First-principles data

Crystal, Space group, System, Functional, Remark, Largest spin moment on one atom [μB], measured
Fe₂Na₂OSe₂, I4/mmm, -, HSE06, -, 3.450, "ordered moment = 3 μB (powder, for Fe, 57Fe Mössbauer hyperfine field extrapolated to 0 K)"
paramontroseite VO2, Pnma, -, HISS, -, 0.867, -
Mo₂Se₅TeV, Cm, "isolated sheet, 2 ML", HSE06+D3(BJ), -, 1.244, -
Cr2Ag2SbS6, C2/m, "(010) surface, 5.4 Å film", GGA-PBEsol, -, 2.446, -
MgO₃V, Cmcm, "(010) slab, t_film = 20.3 Å", HSE06, -, 0.785, -
Au2FeCoF12, P-1, -, HSE06, -, 4.302, -
Na₁₀Sn₁₂Sr, I4̄3m, "neutral antisite sodium on the tin sublattice (Na_Sn), calculated in a cell of 46 atoms", r²SCAN, doubtful: the result may have an error that comes from the set-up or the analysis, 0.108, -
F₆RuTl, R3̄, -, r2SCAN+rVV10, -, 1.817, -
Br₆CdV₂, C2/m, "isolated sheet, 1-layer", HSE12, not the ground state, 2.743, -
zincblende MgTe, -, "silicon atom occupying a tellurium lattice site (Si_Te), 1 out of 16", r²SCAN, doubtful, 0.759, -
post-perovskite GeMnO₃, -, -, TPSS, not the ground state, 4.447, "GeMnO3 (orthopyroxene (enstatite type), Pbca): ordered moment = 4.27 μB (for Mn, 1.1 K, second Mn sublattice, neutron diffraction)"
Co₂ScTi, Fm3̄m, "(110) slab, t_film = 6.4 Å", optPBE-vdW, -, 0.000, -